Task: estimate the DFT-PBE result for NiCoMo2P2 [P-62m, No. 189] (+1.5% shear strain between [0001] and [1-100]).
Answer: E_strain 1.066 meV per atom and shear stress τ 1.842 GPa

Task: estimate the r2SCAN+rVV10 result for Hf2ZrMoN4 [P3m1] (+2% biaxial strain in the (0001) plane).
Answer: theoretical energy band gap 0.00 eV

Task: estimate the PET-MAD-S 1.6 (machine-learned potential) result for TiGa2O5 [C2/c, No. 15] (-0.8% uniaxial strain along [010]).
Answer: V/N 10.1 A^3/atom

Task: estimate the AM05 result for D03-ordered AlFe3.
Answer: V/N 11.3 A^3/atom

Task: estimate the DFT-r2SCAN result for Pd4GeSi3 [Pm] (-1% biaxial strain in the (010) plane).
Answer: unit cell dimension a 5.565 Å, lattice parameter b 3.535 Å, unit cell dimension c 6.111 Å, crystal density 8.046 g cm⁻³, mean NN distance 2.438 Å and minimum distance from Pd to its nearest neighbors 2.420 Å

Task: estimate the DFT-r2SCAN result for NiCrSrO4 [Pmmn, No. 59].
Answer: net magnetization 0.41 μB per atom

Q: What does DFT (LDA) give for B2NP [P3m1, No. 156] (+1% biaxial strain in the (11-20) plane) (remark: without LO-TO splitting)?
A: The top zone-centre optical mode is 961 cm-1.

Task: estimate the MACE-MPA-0 (machine-learned potential) result for Sc2LuLaO6 [P-3m1, No. 164].
Answer: V/N 14.2 A^3/atom

Q: What does DFT-PBEsol give for Co6LiB4 [P-6m2, No. 187] (on the lattice of LiCo6P4) (remark: doubtful: a control may not isolate what it is meant to, or may not be quite as described)?
A: The net magnetization is 0.42 μB per atom.

Q: What does DFT-r2SCAN give for C5Si [P3m1] (+1.5% biaxial strain in the (0001) plane, other dimensions held)?
A: The average electron effective mass is 0.42 m_0.

Q: What does DFT-PBE give for BiGaCu6 [Pmm2, No. 25]?
A: The density of electronic states g(E) within roughly 0.2 eV on either side of the Fermi level is 0.302 states/eV per atom.

Q: What does DFT (LDA) give for Zr2Si2SO7 [Cm, No. 8]?
A: The theoretical minimum direct band gap is 3.052 eV.

In experiments on unstrained SiO2 (P3121), the volume is 12.56 Å³/atom (diffraction).
Q: What does DFT-PBEsol give for SiO2 [C2/c, No. 15] (-0.75% uniaxial strain along [100])?
A: The V/N is 15.1 A^3/atom.

In the lab, LiBO2 (P21/c) shows a formation enthalpy of -1018 kJ/mol, or -2.638 eV/atom (monoclinic).
Task: estimate the DFT-PBEsol result for LiBO2 [P21/c].
Answer: formation enthalpy -2.45 eV per atom

Task: estimate the BLYP result for Mg2TeS [P-4m2].
Answer: lowest Γ-point phonon frequency excluding acoustic modes (imaginary reported as negative) 97.66 cm-1

Q: What does DFT-PBEsol give for FeZnSSe [Cm] (remark: doubtful: it includes the strain energy of another functional's geometry)?
A: The formation enthalpy is -0.36 eV per atom.